DFT results

We ran HISS on vacancy-ordered double perovskite cesium tin(IV) iodide (on the r2SCAN+rVV10 structure) and found that its calculated E$_{g}$ (direct) is 1.02 eV.
When infinite-layer LaNiO$_{2}$ is calculated with BLYP, the volume per atom is 13.9 Å³ per atom.
When L12 trinickel silicide is calculated with AM05, the bulk elastic modulus is 245 GPa.
When pyrophanite (manganese titanate) [No. 148] is calculated with r2SCAN meta-GGA, the calculated energy gap is 1.92 eV.
Experimentally, UN (Fm-3m) has an ordered moment of 0.75 μB (rocksalt, for U, neutron diffraction). When cubic uranium nitride [No. 225] is calculated with BLYP, the spin contribution to the U magnetic moment is 1.21 Bohr magnetons.
Measurements on Cu2MnIn (Fm-3m) find a = 6.18 Å (L2_1). When cubic Cu$_{2}$MnIn [No. 225] is calculated with PBE0, the length of lattice vector a is 6.262 Å.
When rutile MgF2 [P42/mnm] is calculated with revPBE (remark: the highest of several in any direction), the ω$_{LO}$(q → 0) is 575 cm-1.
As measured, Ba3Zr2S7 (P42/mnm) has a volume of 26.32 Å³/atom (153 K, diffraction). When tetragonal Ba$_{3}$Zr$_{2}$S$_{7}$ [No. 136] is calculated with vdW-DF2, the volume per atom is 28.6 Å³ per atom.
When TiCoSn (F-43m) is measured, a = 6.009 Å (diffraction). We ran AM05 on half-Heusler TiCoSn and found that its length of lattice vector a is 5.868 Å.
When TbVO4 (I41/amd) is measured, the volume is 13.58 Å³/atom (diffraction). When tetragonal terbium vanadate [No. 141] is calculated with r2SCAN meta-GGA, the volume per atom is 13.4 Å³ per atom.
When Fe2GeO4 (Fd-3m) is measured, the ordered moment is 4.05 μB (for Fe, 1.8 K, neutron powder diffraction). When brunogeierite (iron orthogermanate) is calculated with HSEsol, the spin contribution to the Fe magnetic moment is 3.46 Bohr magnetons.
Experiment gives Nd3Ni13B2 (P6/mmm) a = 5.023 Å (298 K). We ran PBE0 on hexagonal Nd$_{3}$Ni$_{13}$B$_{2}$ [No. 191] and found that its length of lattice vector a is 4.998 Å and its lattice parameter c is 11.004 Å.